Calculated properties

- calciotantite (CaTa4O11): BLYP atomic volume 13.5 Å^3/atom [expt.: volume 12.84 Å³/atom (diffraction)]
- uraninite (uranous oxide): PBE+D3 atomic volume 13.1 Å^3/atom [expt.: volume 13.63 Å³/atom (diffraction)]
- YbCl2 (ytterbium dichloride) in Pbca: DFT-PBE atomic volume 25.8 Å^3/atom [expt.: volume 25.61 Å³/atom (diffraction)]
- Eu (europium) in Im-3m: r2SCAN0 atomic volume 49.1 Å^3/atom